Ni4Ta (R-3m, rhombohedral) by r²SCAN+rVV10 => volume 12.2 Å³/atom
Ge3SnSe2Te2 (P4mm), +1.6% uniaxial strain along [110] by PBEsol => strain energy E_s 2.894 meV per atom, uniaxial stress (+ tensile, − compressive) 2.312 GPa
Hf2B3C (Imm2), -3% uniaxial strain along [010] by HSE06 => average DOS within approximately ±0.2 eV of the Fermi level 0.235 states/eV per atom
Al4InPSb4 (I-4, tetragonal) by PBEsol => volume 28.1 Å³/atom
C20H14N2 (P-1, triclinic), under 3 GPa by rVV10 => harmonic mean of the directional hole effective masses 2.467 m₀
C2Cl3N (P2_1/c, monoclinic), under 1.5 GPa by LDA => volume 16.5 Å³/atom
rocksalt CoO (Fm-3m, cubic), -1.6% isotropic strain within the (110) plane by LDA (remark: not the ground state) => average DOS within approximately ±0.2 eV of the Fermi level 1.944 states/eV per atom, mean Fermi speed 1.676 10⁵ m/s, spin polarisation in the vicinity of the Fermi level -66.02 %, largest atomic spin magnetic moment 2.127 Bohr magnetons; vs experimental value: unstrained CoO (rock salt, Fm-3m): ordered moment = 3.8 μB (for Co)
Y6In3O2 (I4/mmm), +1.6% biaxial strain in the (001) plane by r²SCAN+D3(BJ)-ATM => volume 24.8 Å³/atom
Ag7Nb (Fm-3m, cubic) by PBEsol => ν_VRH 0.368, longitudinal acoustic velocity (polycrystalline average) 4.109 km/s, shear sound speed (polycrystalline) 1.877 km/s, Debye temperature (elastic) 245.4 K
Au2NbSe (R-3m, rhombohedral) by r²SCAN => formation energy 0.22 eV atom⁻¹
Fe8MnNiPt2 (Pmm2, orthorhombic) by PET-OMat-S (machine-learned potential) => volume 12.4 Å³/atom
GaHf3MnSb2Zr2 (Amm2, orthorhombic), ferromagnetic by vdW-DF => calculated bandgap 0.00 eV
Nb2Co3Al3 (P4mm) by PBEsol => volume 13.5 Å³/atom
CdMnTe2 (R3m, rhombohedral) by SevenNet-0+D3(BJ) (machine-learned potential) (remark: not the ground state) => volume 32.4 Å³/atom
Rh7Li (Fm-3m) by r²SCAN+D3(BJ)-ATM+SOC => average DOS within approximately ±0.2 eV of the Fermi level 1.080 states/eV per atom
HfO10SnW2 (Cm, monoclinic) by evGW@r²SCAN => calculated lowest direct band-gap energy E_dir 2.283 eV
B3N6NaPb2Sr2 (Fmmm, orthorhombic) by SevenNet-l3i5 (machine-learned potential) => volume 15.6 Å³/atom
FeInMn6O2 (Fm-3m, cubic), -1.2% isotropic strain within the (001) plane by PBEsol+DMFT => long-time d-shell moment in the paramagnet (maximum over sites) 3.667 Bohr magnetons, highest instantaneous on-site magnetic moment of the d electrons 3.802 Bohr magnetons
Au2Ba2LuTe6Y (C2/m, monoclinic) by PET-OMat-S (machine-learned potential) => formation energy -1.22 eV atom⁻¹
Bi2S3Sb2 (R-3m, rhombohedral) by PET-OMAD-S+D3(BJ) (machine-learned potential) => minimum optical phonon frequency ω_min at the Γ point (imaginary modes negative) 38.47 1/cm
Br6PtSr (R-3m, rhombohedral) by r²SCAN+D3(BJ) => formation energy -1.28 eV atom⁻¹
Fe2NiPtSi4 (Amm2, orthorhombic) by r²SCAN => average DOS within approximately ±0.2 eV of the Fermi level 0.437 states/eV per atom, spin polarisation in the vicinity of the Fermi level -63.32 %, largest atomic spin magnetic moment 1.658 Bohr magnetons
face-centered cubic Ar, -0.8% isotropic strain within the (111) plane by HSE06+D3 => volume 42.1 Å³/atom
AuMo3 (Pm-3n, cubic) by MACE-MPA-0 (machine-learned potential) => formation energy 0.15 eV atom⁻¹
C10Cl8 (P2_1/c, monoclinic) by HSE06+D3 => volume 19.3 Å³/atom; vs experimental value: volume = 17.53 Å³/atom (100 K, diffraction)
Fe4Ir (I4/m, tetragonal) by PET-OMat-S (machine-learned potential) => volume 12.4 Å³/atom
Fe3Ni5 (R-3m, rhombohedral) by PBEsol+DMFT => long-time d-shell moment in the paramagnet (maximum over sites) 1.909 Bohr magnetons, highest instantaneous on-site magnetic moment of the d electrons 2.422 Bohr magnetons
Cs4Au2AsP (Amm2) by HSE06 => volume 36.7 Å³/atom
Hf3Sn (Pm-3m) by LDA => reflectance (589 nm) 53.88 %, refractive index at a wavelength of 589 nm 2.888, optical extinction coefficient at a wavelength of 589 nm 3.152, refractive index at a wavelength of 193 nm 1.469, optical extinction coefficient at a wavelength of 193 nm 2.789
wurtzite SeZn, -3% axial strain in the [11-20] direction by HSE06 => calculated bandgap 2.27 eV; vs experimental value: unstrained SeZn (wurtzite, P63mc): band gap = 2.8 eV (0 K, direct)
C2H4O2SSe (Pc), -1% uniaxial strain along [010] by rVV10 => electron band mass 1.00 m₀
EuPd2Si2 (P4/nmm) by HSE06 => formation energy -0.83 eV atom⁻¹